Calculated properties

Crystal  Space group  Case  Theory  Result  observed
BiPtI  P4/nmm, No. 129  -  r2SCAN+rVV10  density 10.40 g/cm³; energy above competing phases 80 meV/atom; cohesive energy 3.64 eV/atom; states at Fermi level 0.29 per eV per atom  -
LiFeVO4  Pnma  -  r2SCAN+U  density 3.78 g/cm³; energy above competing phases 26 meV/atom  -
Ca₃Mg₅F₁₆  P2₁/c, No. 14  -  r2SCAN+rVV10  formation energy -3.98 eV per atom  -
MgNi₂O₃  P4/mmm, No. 123  -  r2SCAN+U  magnetic moment 0.00 μB per atom  -
(110)-oriented Hf₄MoTe₄ surface  I4/m, No. 87  slab: large  r2SCAN meta-GGA  adsorption energy of N by r2SCAN -0.55 eV  -
Bi₃Te₄  R3̄m, No. 166  -  r2SCAN+D4  barrier to sliding 3.97 meV/Å²; barrier to sliding, at the harder gap if there are two 3.97 meV/Å²  -
InGeSiSb  Cc, No. 9  -  r2SCAN meta-GGA  formation energy 0.01 eV per atom  -
RbGaO2  Pbca  -  HSE06 hybrid DFT  calculated band gap 4.88 eV  -
(101̄)-oriented LiNiSn surface  P2₁/m, No. 11  spin polarization neglected  r2SCAN meta-GGA  work function 4.13 eV  -
CuAsTe  Pnma, No. 62  compare: mixture  RPBE  volume in RPBE 26.46 Å³ per atom; formation energy in RPBE -0.026 eV per atom  -
B3AsP2  Cc  -  r2SCAN+rVV10  magnetic moment 0.00 μB per atom  -
Nb5Ga2Al15  Cmmm  -  r2SCAN meta-GGA  density 4.81 g/cm³; energy above competing phases 58 meV/atom; cohesive energy 4.55 eV/atom; states at Fermi level 0.33 per eV per atom  -
Cu₂NiGe  Pmmn, No. 59  -  r2SCAN meta-GGA  bulk modulus 167 GPa  -
Ti₂Ga₅Ge  P4/nmm, No. 129  -  r2SCAN meta-GGA  formation energy -0.36 eV per atom  -
(210)-oriented LuNi₄As₂ surface  P4₂/mnm, No. 136  spin polarization neglected  r2SCAN meta-GGA  work function 3.89 eV  -
Mg7Zn2As2Te6  P-3m1  -  r2SCAN+rVV10  magnetic moment 0.00 μB per atom  -
AcSCl  F4̄3m, No. 216  -  r2SCAN meta-GGA  calculated least direct gap 4.19 eV; calculated band gap with spin-orbit coupling 4.06 eV  -
CaNi₄Zn₈  I4/mmm, No. 139  -  r2SCAN meta-GGA  magnetic moment 0.00 μB per atom  -
Sr2PtO3  Ama2  -  r2SCAN+rVV10  shear modulus 53 GPa; Young's modulus 136 GPa  -
SrTa₂N₄  Cmcm, No. 63  -  G₀W₀@r2SCAN  calculated band gap by G0W0 1.02 eV  -
(112̄0)-oriented beta-Si₃N₄ surface  -  -  band alignment in G0W0 (on r2SCAN's bands)  ionisation energy by G0W0 at the most stable face 7.42 eV; electron affinity by G0W0 0.67 eV  Si3N4 (amorphous): electron affinity 2.1 eV
InTe2  P-3m1  -  r2SCAN+rVV10, harmonic  lowest optical phonon at Γ (negative if imaginary) by r2SCAN 91 cm⁻¹; highest phonon at Γ without the LO shift by r2SCAN 137 cm⁻¹; lowest phonon among the waves that double the cell (negative if imaginary) by r2SCAN -32 cm⁻¹; most imaginary phonon (negative, or 0 if there is none) by r2SCAN -32 cm⁻¹; top of the phonon spectrum by r2SCAN 140 cm⁻¹  -
Rb2VSe3  C2/m  -  HSE06 hybrid DFT  calculated band gap 2.24 eV  -
Ba₁₂V₄O₁₉  C2/m, No. 12  -  r2SCAN meta-GGA  volume 17.9 Å³ per atom  -
RbLaSi₂Te₂O₁₂  C2, No. 5  -  r2SCAN+rVV10  magnetic moment 0.00 μB per atom  -
SnSe2  P63mc  -  HSE06 hybrid DFT  calculated band gap 0.78 eV  SnSe2 (P-3m1): band gap 1.31 eV (indirect absorption edge at 5-300 K)
SrTa2As2O9  R-3m  -  r2SCAN meta-GGA  density 5.86 g/cm³; energy above competing phases 58 meV/atom; cohesive energy 6.01 eV/atom  -
SrSmInSeS₃  Pnma, No. 62  -  derived from HSE06, and from the study of doping limits (r2SCAN+rVV10, against HSE06's band edges)  span between the two doping limits 1.15 eV  -
AcOF  R3̄m, No. 166  -  HSE06 hybrid DFT  calculated band gap 5.35 eV  -
CoNi₉  P2₁, No. 4  -  r2SCAN meta-GGA  volume 10.6 Å³ per atom  -
Ca₂MnTiO₆  P2₁/c, No. 14  -  r2SCAN meta-GGA  calculated band gap 2.06 eV  -
Cu₃ZnGa₂Si₅AsP₁₂  P1, No. 1  -  DD-r2SCANH with spin-orbit coupling  excess of the least direct gap over the band gap by DD-r2SCANH 0.02 eV  -